DFT results

Re2AlB2 (space group Cmmm, No. 65) by DFT-r2SCAN => lattice constant a 3.042 Å, lattice constant b 11.53 Å, lattice constant c 3.024 Å
Hf2SnSe6 (space group P-3m1, No. 164), substitutional N on the Se site (site 1 of 3), 1 of 24 replaced by PBE+D3(BJ) => lattice constant a 3.741 Å, lattice constant c 18.08 Å, mean distance from the doped site to its 3 nearest neighbours 2.067 Å, change in volume per atom -2.106 %
Hf2Sn2S3Se5 (space group Pm), Bi substituting for Se (site 2 of 5), 1 in 10 by r2SCAN+D3(BJ) => lattice constant a 6.557 Å, lattice constant b 3.718 Å, lattice constant c 12.57 Å, mean distance from the doped site to its 3 nearest neighbours 3.087 Å, change in volume per atom 2.845 %
Li2ZrTeO6 (space group R3) by DFT-PBEsol => lattice constant a 5.173 Å, lattice constant c 13.88 Å [experiment: a = 5.172, c = 13.847 Å (diffraction)]
LuF3 (space group P-3m1, No. 164), substitutional Ca on the Lu site, +1.2% biaxial strain in the (0001) plane, 1/9 doping by DFT-PBE => lattice constant a 3.919 Å, lattice constant c 4.276 Å, mean distance from the doped site to its 8 nearest neighbours 2.370 Å, change in volume per atom 0.731 %
chalcopyrite CuGaTe2 (space group I-42d) by DFT-PBE => lattice constant a 6.095 Å, lattice constant c 12.17 Å [experiment: a = 6.013, c = 11.93 Å (chalcopyrite, 298 K)]
GeSiN2O (space group Cm, No. 8) by DFT-PBEsol => lattice constant a 5.649 Å, lattice constant b 9.142 Å, lattice constant c 5.007 Å, β of the conventional cell 90.51 °
otavite (CdCO3) (space group R-3c), Ga substituting for Cd, 25% Ga by DFT-PBE => lattice constant a 4.967 Å, lattice constant c 16.62 Å, mean distance from the doped site to its 6 nearest neighbours 2.253 Å, change in volume per atom -1.870 %
Hf4TaC5 (space group I4/m, No. 87), substitutional Cl on the C site (next to 4 Hf and 2 Ta), dopant: Cl, 20% by DFT-r2SCAN => lattice constant a 7.458 Å, lattice constant c 4.751 Å, mean distance from the doped site to its 6 nearest neighbours 2.523 Å, change in volume per atom 8.992 %
SnZnSe2 (space group R3m, No. 160) by PBE+D3(BJ) => lattice constant a 3.973 Å, lattice constant c 23.43 Å, density 5.322 g/cm³, mean distance to the nearest neighbour 2.559 Å, mean spacing of the layers 7.809 Å
alpha-cristobalite SiO2 (space group P4_12_12, No. 92) by DFT-PBEsol => lattice constant a 5.017 Å, lattice constant c 6.981 Å, density 2.271 g/cm³, mean distance to the nearest neighbour 1.630 Å, shortest distance between two atoms 1.630 Å [experiment: a = 4.97, c = 6.93 Å (α-cristobalite, 298 K), density 2.3 g/cm³ (cristobalite, tetragonal)]
Ti2CGe MAX phase, substitutional Si on the C site, dopant: Si, 12.5% by DFT-r2SCAN => lattice constant a 3.134 Å, lattice constant c 12.96 Å, mean distance from the doped site to its 6 nearest neighbours 2.316 Å, change in volume per atom 3.381 %